[r2SCAN+rVV10] Cu₂CdSnTe₂Se₂ (No. 42): elastic shear modulus = 21 GPa, modulus of elasticity = 55 GPa
[r²SCAN] Ti₃Sn₇O₂₀ (No. 65): elastic shear modulus = 103 GPa, modulus of elasticity = 267 GPa
[r²SCAN] Tm₃Pd₄Ge₄ (No. 71): elastic shear modulus = 65 GPa, modulus of elasticity = 167 GPa
[r2SCAN+rVV10] hexagonal antiperovskite Ba₃SbN: elastic shear modulus = 16 GPa, modulus of elasticity = 42 GPa
[r2SCAN+rVV10] Zr₅Sn₃ (No. 193): elastic shear modulus = 61 GPa, modulus of elasticity = 155 GPa
[r2SCAN+rVV10] La3CoZn (C2/m): elastic shear modulus = 15 GPa, modulus of elasticity = 41 GPa
[r2SCAN+rVV10] SmPO₄ (No. 180): elastic shear modulus = 60 GPa, modulus of elasticity = 152 GPa; vs experiment: SmPO4 (P21/c): shear modulus = 62 GPa (polycrystal), Young's modulus = 160 GPa (polycrystal)
[r²SCAN] Ta₃O₇F (No. 65): elastic shear modulus = 128 GPa, modulus of elasticity = 330 GPa
[r²SCAN] ScFe₃Si₂ (No. 59): elastic shear modulus = 73 GPa, modulus of elasticity = 187 GPa
[r2SCAN+rVV10] BaTeS3 (Pnma): elastic shear modulus = 17 GPa, modulus of elasticity = 44 GPa
[r2SCAN+rVV10] Zn₃TeS₂ (No. 43): elastic shear modulus = 31 GPa, modulus of elasticity = 82 GPa
[r2SCAN+rVV10] CaTiSiO5 (C2/c): elastic shear modulus = 73 GPa, modulus of elasticity = 187 GPa